First-principles data

Q: What does MACE-MPA-0 (machine-learned potential) give for trigonal SrRuIrO6 in P312, No. 149?
A: The volume is 14.6 Å³/atom.

When PtTe (P63/mmc) is measured, the volume is 19.93 Å³/atom (diffraction).
Task: estimate the DFT (PBEsol) result for hexagonal PtTe in P63/mmc, No. 194.
Answer: volume 21.4 Å³/atom

Task: estimate the HSE06 hybrid DFT result for tetragonal thorium nitride chloride in P4/nmm, No. 129.
Answer: volume 19.4 Å³/atom

Q: What does r2SCAN meta-GGA give for monoclinic Mn3Co2 in C2/c, No. 15?
A: The volume is 10.1 Å³/atom.